DFT results

Crystal  Symmetry  System  Method  Remark  Result  measured
monoclinic RuSe2  C2/m  -  rMS-RPBEl  -  theoretical band gap 0.37 eV  RuSe2 (Pa-3): band gap = 0.9 eV
tetragonal Ca2Cu3ZnGa4  P-4m2  neutral Ca-on-Ga antisite defect (Ca_Ga) (site 2 of 3), 30-atom cell, chemical potentials of the pure elements  optB88-vdW  doubtful: it includes the strain energy of another functional's geometry  defect formation energy 1.03 eV  -
CaLaInSn  F-43m  neutral Ca-on-Sn antisite, 32-atom cell, from the pure elements  DFT (LDA)  doubtful: it includes the strain energy of another functional's geometry  defect formation energy 0.44 eV  -
trigonal Mg2Zn4SSe5  P3m1  -  hybrid DFT (HSE06)  -  energy of formation -1.05 eV per atom  -
InAl5PAs5  P3m1  Sn substituting for In, 1 in 4  hybrid DFT (HSE06)  doubtful: it includes the strain energy of another functional's geometry  substitution energy 1.46 eV  -
tetragonal La2Y4Sn3O2  I4/mmm  -  DFT (PBEsol)  -  lowest optical phonon at the zone centre (negative if imaginary) 48.34 cm⁻¹  -
monoclinic ScInZnSe3(010)  P21/m  3.9-Å-thick slab  DFT (PBEsol)  -  surface energy 0.39 J/m²  -
hexagonal V2SiN2S2  P-6m2  neutral Si-on-S antisite defect (Si_S), 28 atoms/cell  DFT (PBEsol)  doubtful  net spin moment of the cell 0.203 μB; largest spin moment on one atom 0.035 μB  -
LaYIn6  P4/mmm  Sr substituting for La, 1 in 4  hybrid DFT (HSE06)  -  density of states within about 0.4 eV of the Fermi level 0.397 states/eV per atom  -
orthorhombic NaO(010)  Immm  14.5-Å-thick slab  hybrid DFT (HSE06)  -  theoretical smallest direct gap 3.009 eV  -
Sm2Ru2O7 pyrochlore  -  substitutional N on the O site (N_O) (next to 4 Sm), substitution level 1/28  DFT (PBEsol)  -  substitution energy 4.32 eV  -
hexagonal SrMgZn  P-6m2  -  DFT (PBEsol)  -  lattice constant a 4.831 Å; lattice constant c 4.167 Å; density 3.496 g/cm³; mean distance to the nearest neighbour 3.020 Å; shortest distance between two atoms 2.789 Å  -
tetragonal Fe13Co2Ir  P4/mmm  -  DFT (r2SCAN)  -  density of states within about 0.4 eV of the Fermi level 0.551 states/eV per atom; spin polarisation near the Fermi level -39.66 %; shear modulus (Hill average) 90.65 GPa; Young's modulus (Hill average) 235.5 GPa; elastic constant C11 277.7 GPa; elastic constant C12 152.8 GPa  -
Y3RhAg2Ga3  P-62m  -  DFT (r2SCAN)  -  energy of formation -0.62 eV per atom  -
tetragonal ScPt9Sn2  P4/mmm  substitutional Ge on the Sn site (Ge_Sn), substitution level 1/4  optB88-vdW  -  density of states within about 0.4 eV of the Fermi level 0.456 states/eV per atom  -
Cu3Nb2O8  P-1  -  hybrid DFT (HSE06)  not the ground state  theoretical gap between filled and empty levels 2.859 eV; largest spin moment on one atom 0.740 μB  ordered moment = 0.69 μB (triclinic, polar helicoidal magnetic phase, powder, for Cu, 1.6 K)
T′-La2CuO4  I4/mmm  substitutional C on the O site (C_O) (6-fold site), substitution level 1/20  MACE-MPA-0 (machine-learned potential)  -  substitution energy 6.06 eV  -
tetragonal Ta6WMo  I4/mmm  neutral Mo-on-W antisite defect (Mo_W), 32 atoms/cell  r2SCAN+SOC  -  density of states within about 0.4 eV of the Fermi level 1.060 states/eV per atom  -
cubic ZnInSn(110)  F-43m  13.9-Å-thick slab  hybrid DFT (HSE06)  -  theoretical band gap 0.00 eV  -
tetragonal Sr2TeS  P4/mmm  -  DFT (PBEsol)  -  density 4.380 g/cm³; mean distance to the nearest neighbour 3.165 Å; mean distance from Te to its 6 nearest neighbours 3.166 Å; mean distance from S to its 6 nearest neighbours 3.166 Å  -
triclinic Sr3Hf3HO8  P1  near configuration  r2SCAN+rVV10  doubtful: the cells may differ in a second way, such as a distortion that only some of them made, so their differences needn't come from the stated change  theoretical widest gap near the Fermi level 3.590 eV; theoretical gap between filled and empty levels 0.391 eV  -
rhombohedral Pt2NiSi4(11-20)  R-3m  9.4-Å-thick slab  HSE12s  doubtful: it includes the strain energy of another functional's geometry  surface energy 1.38 J/m²  -
orthorhombic Sr2Pd2Au2As2BiSb  Imma  -  hybrid DFT (HSE06)  -  energy of formation -0.67 eV per atom  -
NbMoSe4  -  neutral vacant Se site (Va_Se) (next to 2 Mo and 1 Nb) in a sheet, 36-atom cell, chemical potentials of the pure elements  PET-OMAD-S (machine-learned potential)  -  defect formation energy 3.05 eV  -